{"compound": "SrCu2SiSe2Te2", "space_group": "C2, No. 5", "method": "DSH", "calculated E_g [eV]": 2.1}
{"compound": "In6AsP2Sb3", "space_group": "C2/m, No. 12", "method": "PBEsol+D3(BJ)", "calculated E_g [eV]": 0.0}
{"compound": "Cs2K2ZnBiP", "space_group": "R3m, No. 160", "method": "r²SCAN", "calculated E_g [eV]": 1.0}
{"compound": "Sc3Al3N2O6", "space_group": "C2/m", "method": "GW (G₀W₀@HSE06)", "calculated E_g [eV]": 5.0}
{"compound": "Ba4Au2AsP", "space_group": "P2/m, No. 10", "method": "r2SCAN+D3(BJ)-ATM", "calculated E_g [eV]": 0.8}
{"compound": "HfPbGe2O8", "space_group": "Pmmm", "system": "on the lattice of HfSnGe2O8", "method": "GW (G₀W₀@PBEsol)", "calculated E_g [eV]": 2.1}
{"compound": "In2Al2PAs3", "space_group": "P-4m2, No. 115", "method": "GGA-PBEsol", "calculated E_g [eV]": 0.8}
{"compound": "TiSnO", "space_group": "P3m1, No. 156", "method": "r2SCAN+rVV10", "calculated E_g [eV]": 0.0}
{"compound": "Ag2CdTiTe4", "space_group": "I-42m", "method": "HSE03", "calculated E_g [eV]": 0.8}
{"compound": "NaAgGa2S4", "space_group": "I-4, No. 82", "method": "r2SCAN+rVV10", "calculated E_g [eV]": 2.2}
{"compound": "As2Se3", "space_group": "R-3m", "system": "+3.6% biaxial strain in the (0001) plane", "method": "N12-SX", "calculated E_g [eV]": 0.5, "expt.": "unstrained As2Se3 (amorphous): optical gap = 1.76 eV (300 K, liquid quenched)"}
{"compound": "In2AlAs3", "space_group": "P3m1, No. 156", "method": "r²SCAN", "calculated E_g [eV]": 0.7}
{"compound": "Sc2InGaO6", "space_group": "P-3m1, No. 164", "system": "at 6 GPa", "method": "GW (G₀W₀@PBEsol)", "calculated E_g [eV]": 3.8}
{"compound": "NbS", "space_group": "P-6m2", "method": "HSE12s", "calculated E_g [eV]": 0.0}
{"compound": "KRbLaYTe4", "space_group": "P2/m", "method": "HISS", "calculated E_g [eV]": 2.4}
{"compound": "MgMoO4", "space_group": "Cmcm", "method": "sX-LDA", "calculated E_g [eV]": 5.2, "expt.": "MgMoO4 (C2/m): band gap = 4.97 eV (single crystal, optical absorption edge)"}
{"compound": "mercuric fluoride (HgF2)", "space_group": "Pnma, No. 62", "method": "TM", "calculated E_g [eV]": 0.9}
{"compound": "wurtzite CdSe", "space_group": "P63mc", "system": "+2% uniaxial strain along [1-100], other dimensions held", "method": "HSE", "calculated E_g [eV]": 1.5, "expt.": "unstrained CdSe (P63mc): band gap = 1.74 eV (300 K)"}
{"compound": "Ag2Cu5Al", "space_group": "I4/mmm, No. 139", "method": "LDA", "calculated E_g [eV]": 0.0}
{"compound": "LaYAgAl", "space_group": "P4mm", "system": "on the lattice of LaYAgZn", "method": "HSE", "calculated E_g [eV]": 0.0}
{"compound": "2H-ScCuO2", "space_group": "P63/mmc, No. 194", "system": "+1% uniaxial strain along [0001]", "method": "GGA-PBEsol", "calculated E_g [eV]": 2.3, "expt.": "unstrained ScCuO2 (phase not stated): optical gap = 3.3 eV"}
{"compound": "In3AlN2Sb2", "space_group": "Pm, No. 6", "method": "HSE12s", "calculated E_g [eV]": 0.0}
{"compound": "barium molybdate (BaMoO4)", "space_group": "Cmcm, No. 63", "method": "HSE", "calculated E_g [eV]": 5.5, "expt.": "BaMoO4 (scheelite, I41/a): optical gap = 4.3 eV (powder, solid-state synthesis at 900 C, crystallite size 154 nm, UV-Vis absorption)"}
{"compound": "KRbNaBiF6", "space_group": "F-43m, No. 216", "method": "WC", "calculated E_g [eV]": 4.9}